pyrite-type PtSb2 (Pa-3) by BEEF-vdW -> ΔE$_{f}$ -0.41 eV per atom [measured: formation enthalpy = -161 kJ/mol (at 298 K, by direct synthesis calorimetry)]
huntite-type YAl$_{3}$(BO$_{3}$)$_{4}$ by PBE0 -> G$_{iso}$ 91.1 GPa, polycrystalline Young's modulus E 238 GPa, isotropic Poisson's ratio 0.306, elastic stiffness c11 417 GPa, elastic stiffness c12 213 GPa, elastic stiffness c13 97.4 GPa [measured: C11 = 404.7 GPa (295 K, ultrasonic pulse-echo), C12 = 211.4 GPa (295 K, ultrasonic pulse-echo), C13 = 97.5 GPa (295 K, ultrasonic pulse-echo)]
Rb2CuCl4 (Cmce) by rev-vdW-DF2 -> G$_{iso}$ 8.09 GPa, polycrystalline Young's modulus E 21.0 GPa, isotropic Poisson's ratio 0.300, elastic stiffness c11 45.2 GPa, elastic stiffness c12 13.2 GPa, elastic stiffness c13 12.9 GPa
NbF5 (C2/m) by DFT-PBE (remark: it relaxed far from the starting structure) -> ΔE$_{f}$ -3.12 eV per atom [measured: formation enthalpy = -432 kcal/mol, or -3.12 eV/atom (298 K)]
CrB (Cmcm) by MS2 -> ΔE$_{f}$ -0.36 eV per atom [measured: formation enthalpy = -75.4 kJ/mol (orthorhombic)]
AlO(OH) (Pmn21) by rev-vdW-DF2 -> bulk modulus B 167 GPa [measured: bulk modulus = 152 GPa (powder, static compression)]
A15 V3Ge (Pm-3n) by B3LYP -> net magnetic moment μ 0.30 μB per atom
CeCoIn$_{5}$ (P4/mmm, no. 123) by DFT-PBE -> bulk modulus B 66 GPa [measured: bulk modulus = 78.2 GPa (tetragonal HoCoGa5 type, powder, 295 K, high-pressure x-ray diffraction)]
BaSi2O5 (Pnma) by DFT-PBEsol -> ΔE$_{f}$ -2.99 eV per atom [measured: formation enthalpy = -609 kcal/mol, or -3.301 eV/atom (298 K)]
cubic RbBH$_{4}$ (F-43m, no. 216) by AM05 -> a 7.005 Å
Ba$_{4}$Ru$_{3}$O$_{10}$ (Cmce, no. 64) by PBE0 -> G$_{iso}$ 49.6 GPa, polycrystalline Young's modulus E 129 GPa, isotropic Poisson's ratio 0.301, elastic stiffness c11 188 GPa, elastic stiffness c12 76.5 GPa, elastic stiffness c13 67.4 GPa
Mg3Al2Si3O12 (Ia-3d) by rVV10 -> V/N 9.7 Å³ per atom [measured: volume = 9.36 Å³/atom (30 K, diffraction)]
Heusler Pd$_{2}$TiSn (Fm-3m, no. 225) by optB86b-vdW -> a 6.418 Å [measured: a = 6.335 Å (cubic MnCu2Al-type full Heusler, 300 K, powder XRD)]
Ti$_{2}$GeC MAX phase (P6$_{3}$/mmc, no. 194) by BEEF-vdW -> ΔE$_{f}$ -0.78 eV per atom
KEuSiS4 (P21) by HSEsol -> V/N 24.8 Å³ per atom [measured: volume = 24.64 Å³/atom (170 K, diffraction)]
hcp Er by revTPSS -> elastic stiffness c33 95.4 GPa, elastic stiffness c44 30.7 GPa, elastic stiffness c66 31.5 GPa [measured: C33 = 85.54 GPa (hexagonal, single crystal, 298 K), C44 = 27.53 GPa (hcp, 300 K)]
Cr7C3 (Pnma) by DFT (LDA) -> net magnetic moment μ 0.00 μB per atom
β-UO3 (P21) by revPBE (remark: it relaxed far from the starting structure) -> a 4.357 Å, b-axis length 14.578 Å, cell parameter along the c axis 11.226 Å, β angle 84.33 deg
omeiite (OsAs$_{2}$) (Pnnm, no. 58), single point on the r2SCAN geometry by CAM-B3LYP -> computed bandgap 3.71 eV [measured: optical gap = 0.9 eV (298 K, approximate, diffuse reflectance)]
ZnSc$_{2}$S$_{4}$ thiospinel by revPBE+D3 -> a 10.366 Å [measured: a = 10.483 Å (spinel)]
rhombohedral CuFeO$_{2}$ by BEEF-vdW -> ΔE$_{f}$ -0.96 eV per atom [measured: formation enthalpy = -512.9 kJ/mol (298 K, Kubaschewski's thermochemical tables)]
Pr2Te4O11 (C2/c) by PBE0 (remark: 4f levels left out) -> computed lowest direct bandgap 5.66 eV
FeB-type LaSi (Pnma) by PET-OMat (a learned potential that was trained on PBE), at its own relaxed structure and not DFT's -> V/N 25.6 Å³ per atom [measured: volume = 25.16 Å³/atom (diffraction)]
ZrO2 (P42/nmc) by DFT-HSE06 (remark: of the electrons alone, at long wavelengths) -> refractive index n 2.18, refractive index anisotropy (Δn) 0.109 [measured: ZrO2 (baddeleyite, P21/c): size of the birefringence = 0.07 (single crystal, at 589 nm); ZrO2 (tetragonal, P42/nmc): refractive index = 2.05 (film, visible region, approximate)]
monoclinic KZn4(BO3)3 (P2/c) by r2SCAN+D3 -> ΔE$_{f}$ -2.13 eV per atom
AsSeI (P2$_{1}$/c, no. 14) by DFT-r2SCAN -> cohesive energy E$_{coh}$ 2.40 eV per atom
PtAs2 (Pa-3) by B3LYP -> computed bandgap 0.61 eV [measured: band gap = 0.8 eV (thermal gap)]
rock-salt SrSe, geometry: r2SCAN-rVV10 by r2SCAN0 -> computed bandgap 4.02 eV [measured: band gap = 3.81 eV (NaCl type, single crystal, 2 K, indirect, X conduction band to Gamma valence band)]
Cs$_{4}$Ge(P$_{2}$Se$_{6}$)$_{2}$ (Pca2$_{1}$, no. 29), geometry: r2SCAN-rVV10 by G₀W₀@HSE06 -> computed lowest direct bandgap 2.93 eV
GdPt (Pnma, no. 62) by PBE+D3 -> a 6.993 Å, b-axis length 4.517 Å, cell parameter along the c axis 5.564 Å [measured: a = 7.164, b = 4.458, c = 5.574 Å (diffraction, on the paper's own axes)]
CoB (Pnma, no. 62) by B3LYP -> net magnetic moment μ 0.00 μB per atom
cubic AlSb by DFT (LDA) -> a 6.108 Å [measured: a = 6.136 Å (zincblende, 298 K)]